At the DFT-r2SCAN level, PdAuZn10 (C2/m) shows an atomic volume of 14.2 Å3/atom.
At the PET-OMAD-S (machine-learned potential) level, Ag8CuNi (Cmmm) (+3% biaxial strain in the (001) plane) shows an atomic volume of 15.7 Å3/atom.
At the PET-OMAD-S (machine-learned potential) level, V3Ta2NbC6 (P-3m1) shows an atomic volume of 9.9 Å3/atom.
At the DFT-HSE06 level, CsRb2PF6 (R3) shows an atomic volume of 22.2 Å3/atom.
At the HISS level, Hf2GaAl3 (R-3m) shows an atomic volume of 16.9 Å3/atom.
According to Stillinger-Weber (force field), hawleyite (CdS) (+2.4% uniaxial strain along [111]) has an atomic volume of 25.2 Å3/atom. When unstrained CdS (F-43m) is measured, the volume is 24.81 Å³/atom (diffraction).
According to PET-MAD-S 1.6 (machine-learned potential), CaWS4 (I4_1/a) has an atomic volume of 24.1 Å3/atom.
According to r2SCAN+SOC, Pt5AlSn (P4/mmm) has an atomic volume of 16.7 Å3/atom.
According to DFT (LDA), HgCdSSe (P6_3mc) has an atomic volume of 26.1 Å3/atom.
At the SevenNet-0 (machine-learned potential) level, Mg2CdTeSe2 (Cc) shows an atomic volume of 30.0 Å3/atom.
According to DFT-PBEsol, HgZn3S4 (Cm) (at 1 GPa) has an atomic volume of 20.4 Å3/atom.
According to MACE-MPA-0 (machine-learned potential), DyYV2O8 (I-4m2) has an atomic volume of 13.9 Å3/atom.
At the DFT-PBEsol level, CsInSe2 (C2/c) shows an atomic volume of 36.6 Å3/atom.
At the DFT-r2SCAN level, Hf3ZrZn2N2 (Cm) shows an atomic volume of 15.5 Å3/atom.
At the DFT (LDA) level, Sc2SbS (R3m) shows an atomic volume of 20.4 Å3/atom.
According to DFT-PBEsol, ScAlF6 (Fm-3m) has an atomic volume of 13.9 Å3/atom.
According to DFT-r2SCAN, In3GaN4 (P-43m) has an atomic volume of 14.5 Å3/atom.
According to DFT-r2SCAN, CaZn2GaSi (I-4m2) has an atomic volume of 18.2 Å3/atom.
At the HSE06+D3(BJ) level, Hf2NbSe2Te4 (P3m1) shows an atomic volume of 25.0 Å3/atom.
According to DFT-r2SCAN, Ag3CuCl4 (I-42m) (+2.4% biaxial strain in the (100) plane) has an atomic volume of 24.6 Å3/atom.
According to DFT-r2SCAN, In3Au6BiSb2 (P1) has an atomic volume of 22.4 Å3/atom.
At the DFT-PBEsol level, Ta2Si (P-3m1) (-3% biaxial strain in the (10-10) plane) shows an atomic volume of 16.9 Å3/atom.
According to DFT (LDA), TaGaAs (P4/nmm) has an atomic volume of 16.3 Å3/atom.
At the vdW-DF level, SrAl2O4 (P2_1/m) shows an atomic volume of 11.8 Å3/atom. Experimentally, SrAl2O4 (P21) has a volume of 13.71 Å³/atom (diffraction).
According to DFT-PBEsol, SrAuO2 (C2/m) has an atomic volume of 15.5 Å3/atom.
According to HSEsol, In4NP3 (R3m) (+3% biaxial strain in the (0001) plane) has an atomic volume of 23.3 Å3/atom.
According to DFT-PBEsol, Ba8Ni3Pt (R-3m) has an atomic volume of 40.3 Å3/atom.
According to HISS, CaLa2ZrO6 (R-3) has an atomic volume of 14.8 Å3/atom.
According to B3LYP, CdTiWO6 (P312) has an atomic volume of 12.5 Å3/atom.
At the DFT-r2SCAN level, Cs2CaH2F2 (I4/mmm) shows an atomic volume of 22.6 Å3/atom.
According to r2SCAN+SOC, Li3BiS4 (I-42m) has an atomic volume of 22.4 Å3/atom.
At the DFT (LDA) level, BaCaAsF (P4/nmm) shows an atomic volume of 24.9 Å3/atom.